First-principles data

We ran vdW-DF on thiourea (CH4N2S) (No. 62) and found that its average electron effective mass is 1.49 m₀.
We ran LDA on HfAg3 (No. 129) (remark: doubtful: it includes the strain energy of another functional's geometry) and found that its formation enthalpy is -0.01 eV atom⁻¹.
We ran PBEsol+DMFT on manganese tetraboride (No. 71) (-1.2% biaxial strain in the (100) plane) and found that its long-time d-shell moment in the paramagnet (maximum over sites) is 0.448 Bohr magnetons, its maximum equal-time d-shell moment is 1.787 Bohr magnetons and its effective mass enhancement is 2.014.
We ran PBEsol+D3 on RbBeP (No. 194) and found that its calculated lowest direct bandgap is 0.894 eV.
When PtPd2Tl (No. 123) is calculated with optB88-vdW, the elastic stiffness coefficient c13 is 132.9 GPa, the elastic stiffness coefficient c33 is 162.8 GPa, the elastic stiffness coefficient c44 is 56.56 GPa, the Voigt-Reuss-Hill Poisson ratio ν_VRH is 0.392, the polycrystalline longitudinal sound velocity is 3.575 km s⁻¹ and the transverse sound velocity vt of the polycrystalline aggregate is 1.507 km s⁻¹.
We ran r2SCAN on Ta5Mo (Cmmm) and found that its DOS within ~0.2 eV of EF is 1.070 states/eV per atom.
When cubic BaZrO3 (Pm-3m) is calculated with SevenNet-l3i5 (machine-learned potential), the VRH shear modulus G is 88.45 GPa, the Hill-averaged Young's modulus is 221.4 GPa, the elastic stiffness coefficient c11 is 289.5 GPa, the elastic stiffness coefficient c12 is 78.37 GPa, the elastic stiffness coefficient c44 is 78.56 GPa and the Voigt-Reuss-Hill Poisson ratio ν_VRH is 0.252. When it is measured, the shear modulus is 103 GPa (cubic perovskite), the Young's modulus is 243 GPa and the Poisson's ratio is 0.31.
We ran LDA on C12H14N4O6Zn (No. 2) (remark: doubtful) and found that its hole effective mass (harmonic mean over directions) is 2.836 m₀.
When WNi4 (I4/m) (+1.2% uniaxial strain along [110]) is calculated with r2SCAN, the calculated bandgap is 0.00 eV.
We ran r²SCAN+D3(BJ) on C52H46O4 (No. 2) (remark: doubtful: the cell isn't fully relaxed) and found that its hole effective mass (harmonic mean over directions) is 2.304 m₀.
When Sr2HfNiO6 (P4/mmm) (-2.25% biaxial strain in the (110) plane) is calculated with LDA, the magnetization M is 0.01 Bohr magnetons per atom.
We ran MACE-MPA-0 (machine-learned potential) on W6IrRh (Pm-3) and found that its formation enthalpy is 0.00 eV atom⁻¹.